rev-vdW-DF2 predicts that indium monotelluride (InTe) [P63/mmc, no. 194] has a mean atomic volume of 37.2 Å³/atom. As measured, InTe (Fm-3m) has a volume of 29.22 Å³/atom (diffraction).

PBE predicts that indium aluminum arsenide (In3Al2As5) [Cm, no. 8] (+3% biaxial strain in the (100) plane) has a mean atomic volume of 28.1 Å³/atom.

PET-MAD-S 1.6+D3(BJ) (machine-learned potential) predicts that In3Ga3WO12 [R3] has a mean atomic volume of 11.2 Å³/atom.

PBEsol predicts that MgGa2GeN4 [Pmm2] has a mean atomic volume of 11.6 Å³/atom.

PBEsol gives Ni2Ag3Cu2Ga [Pmmm] (at 3 GPa) a mean atomic volume of 13.2 Å³/atom.

SevenNet-l3i5 (machine-learned potential) gives tetragonal Ruddlesden-Popper Hf2Sr3O7 (+1% uniaxial strain along [110]) a mean atomic volume of 15.0 Å³/atom.

PBEsol gives cubic lanthanum cobaltite (at 1.5 GPa) a mean atomic volume of 10.7 Å³/atom. In experiments on LaCoO3 (Pm-3m) at ambient pressure, the volume is 11.15 Å³/atom (diffraction).

PBE+D3(BJ) gives tungsten tantalum rhenium sulfide (W2TaReS8) [P-6m2, no. 187] a mean atomic volume of 17.7 Å³/atom.

PBEsol gives SiC [P3m1] a mean atomic volume of 10.3 Å³/atom. In the lab, SiC (24-layer polytype, R3m) shows a volume of 10.37 Å³/atom (diffraction).

PBEsol gives NbFeCaSrO6 [F-43m, no. 216] a mean atomic volume of 11.4 Å³/atom.

PET-MAD-S 1.6 (machine-learned potential) gives iridium platinum palladium silicide (Ir2PtPdSi4) [Pm, no. 6] (-2.4% biaxial strain in the (001) plane) a mean atomic volume of 14.1 Å³/atom.

Stillinger-Weber (force field) gives Zn5SSe2Te2 [Imm2, no. 44] (-1.6% uniaxial strain along [100]) a mean atomic volume of 24.4 Å³/atom.

PBE gives Ba2TiSnO6 [Pmm2] a mean atomic volume of 14.1 Å³/atom.

PBEsol gives InAlAsSb [R3m] a mean atomic volume of 28.5 Å³/atom.

PBEsol gives ferberite (FeWO4) [P2/c] a mean atomic volume of 10.8 Å³/atom. In the lab, it shows a volume of 11.31 Å³/atom (diffraction).

Stillinger-Weber (force field) predicts that Hg4SSe2Te [P3m1, no. 156] has a mean atomic volume of 28.6 Å³/atom.

PBE predicts that CuAl3 intermetallic [I4/mmm, no. 139] has a mean atomic volume of 15.2 Å³/atom.

r²SCAN predicts that hafnium titanium vanadium nitride (HfTiVN3) [P-3m1, no. 164] (P-3m1 order with 33% unlike pairs) has a mean atomic volume of 10.0 Å³/atom.

PET-OMAD-S (machine-learned potential) predicts that Ba2AsSbS6 [Fm-3m, no. 225] has a mean atomic volume of 24.0 Å³/atom.

PBEsol predicts that ScInN2 [R-3m] (+1.2% biaxial strain in the (0001) plane) has a mean atomic volume of 12.1 Å³/atom.

GFN1-xTB (tight binding) predicts that Mo2SSe3 [P3m1, no. 156] (-1% biaxial strain in the (0001) plane) (remark: doubtful: it relaxed to a cell whose proportions differ from the given one's by over 8%) has a mean atomic volume of 19.3 Å³/atom.

PBEsol gives LiMg14Zr [Amm2] a mean atomic volume of 22.1 Å³/atom.

PBEsol predicts that cobalt vanadium oxide (CoVO4) [Cmmm, no. 65] has a mean atomic volume of 9.0 Å³/atom.

SevenNet-l3i5 (machine-learned potential) predicts that barium ruthenium tin oxide (Ba2RuSnO6) [P4/mmm, no. 123] has a mean atomic volume of 14.1 Å³/atom.